Calculated properties

DFT (r2SCAN) predicts that Al$_{2}$O$_{2}$Se (space group I4/mmm) has an electronic density of states near the Fermi level (within about 0.2 eV) of 0.130 states/eV per atom. DFT-LDA gives IrCu (space group Cmmm) an electronic density of states near the Fermi level (within about 0.2 eV) of 1.020 states/eV per atom and an average v$_{F}$ of 4.104 10⁵ m/s. SCAN predicts that Ba$_{2}$TiVS$_{6}$ (space group P-3m1) (remark: doubtful) has an electronic density of states near the Fermi level (within about 0.2 eV) of 0.207 states/eV per atom. DFT (PBE) predicts that MnB2 (space group P6/mmm) (+2.25% shear strain between [11-20] and [0001]) (remark: not the ground state) has an electronic density of states near the Fermi level (within about 0.2 eV) of 0.319 states/eV per atom, an average v$_{F}$ of 4.749 10⁵ m/s, a spin polarization near the Fermi level of 1.17 %, a largest atomic spin magnetic moment of 1.816 μB, an energy difference ΔE with respect to the unstrained lattice of 1.585 meV/atom and a shear stress τ of 2.982 GPa. When unstrained MnB2 (P6/mmm) is measured, the ordered moment is 2.6 μB (powder, for Mn, neutron diffraction).